First-principles data

SrFeO2 (space group P4/mmm), biaxially strained by +2.4% in the (001) plane by WC -> atomic volume 13.4 Å^3/atom; vs experiment: unstrained SrFeO2 (P4/mmm): volume 13.84 Å³/atom (diffraction)
MgGaSe2I (space group P2/m) by PBEsol -> lowest zone-center optical phonon frequency (negative if imaginary) 33.76 cm-1
Y2PdInGe4 (space group P4/mmm) by PET-OMAD-S (machine-learned potential) -> polycrystalline shear modulus in the Voigt-Reuss-Hill approximation 23.71 GPa, Young's modulus (Voigt–Reuss–Hill average) 65.03 GPa, C11 107.3 GPa, C12 80.55 GPa, C13 60.38 GPa, C33 141.6 GPa
SiGe (space group P63/mmc) by PBEsol -> atomic volume 17.6 Å^3/atom
TaGaP (space group P-62m) by LDA (remark: doubtful: it includes the strain energy of another functional's geometry) -> ΔE_f -0.27 eV per atom
ilmenite-type sodium niobate (space group R-3), +2% uniaxial deformation along [11-20] by GLLB-SC -> calculated E_g (direct) 6.525 eV; vs experiment: unstrained NaNbO3 (Pbcm): smallest direct gap 4.45 eV (295 K, spectroscopic ellipsometry)
AgAuS (space group Fddd), +2.4% biaxial strain in (001), no Poisson relaxation by PBEsol -> E(ε) − E(0) 10.35 meV atom⁻¹, direction-averaged in-plane stress σ_ip (positive for tension) 3.292 GPa
Si2CGe (space group P-4m2), biaxially strained by -2% in the (001) plane by GFN1-xTB (tight binding) -> electronic density of states near the Fermi level (within about 0.2 eV) 0.145 states/eV per atom, E(ε) − E(0) 8.855 meV atom⁻¹, direction-averaged in-plane stress σ_ip (positive for tension) -4.281 GPa
Pb3Si5 (space group Pmm2), +2% biaxial strain in (001), no Poisson relaxation by r2SCAN -> electronic density of states near the Fermi level (within about 0.2 eV) 0.197 states/eV per atom, E(ε) − E(0) 7.902 meV atom⁻¹, direction-averaged in-plane stress σ_ip (positive for tension) 2.280 GPa
Ti2SiGe (space group C2/m), -1.2% biaxial strain in the (001) plane by r2SCAN+rVV10 -> electronic density of states near the Fermi level (within about 0.2 eV) 0.479 states/eV per atom, average band velocity magnitude at E_F 3.597 10⁵ m/s
t-zirconia by revPBE -> calculated E_g 4.06 eV; vs experiment: band gap 5.8 eV (tetragonal)
hexagonal tungsten carbide, strained +1.2% in shear between [1-100] and [11-20] by r2SCAN -> mean nearest-neighbour (NN) spacing 2.195 Å, shortest bond length from W to its first coordination sphere 2.195 Å, distance from tungsten to the furthest atom in its first coordination sphere 2.204 Å
RuAl2 (space group I4/mmm) by PBEsol -> ΔE_f -0.65 eV per atom
HfNb7N8 (space group Pmmm) by PET-OMAD-S (machine-learned potential) -> atomic volume 10.6 Å^3/atom
MgHg4S5 (space group R3m) by r2SCAN+D3(BJ) (remark: doubtful: it includes the strain energy of another functional's geometry) -> ΔE_f -0.51 eV per atom
TiCoIrAl (space group P4mm) by LAK -> total magnetic moment per atom 0.27 μB/atom
CsRbGe2Br6 (space group P4/mmm), lattice fixed to that of CsRbSn2Br6 by PBE+D3(BJ) -> m_e* 0.22 mₑ
Li8SiGeO8 (space group Amm2), -0.5% uniaxial deformation along [010] by HSE06 -> calculated E_g (direct) 6.353 eV
Mg4GeSiO8 (space group I-4) by PBEsol -> theoretical density 3.328 g/cm3, mean nearest-neighbour (NN) spacing 1.780 Å, a 7.031 Å, c lattice constant 6.579 Å, mean bond length between the Mg site and its 4 nearest neighbours 1.987 Å
CaCuOS (space group Pmmm), at a pressure of 15 GPa by PBE -> average band velocity magnitude at E_F 5.903 10⁵ m/s
HgPbS2 (space group P-6m2) by rev-vdW-DF2 -> ΔE_f -0.16 eV per atom
Al4SbAs3 (space group P3m1) by r2SCAN -> m_e* 0.17 mₑ
GeSi3O8 (space group C2), biaxially strained by +2% in the (100) plane by LDA -> a 6.947 Å, b-axis lattice constant 7.077 Å, c lattice constant 6.959 Å, theoretical density 2.765 g/cm3, mean nearest-neighbour (NN) spacing 1.623 Å, shortest bond length from Si to its first coordination sphere 1.609 Å
Al4P3 (space group R-3m), on the lattice of Sn4P3 by rev-vdW-DF2 (remark: doubtful) -> electronic density of states near the Fermi level (within about 0.2 eV) 0.389 states/eV per atom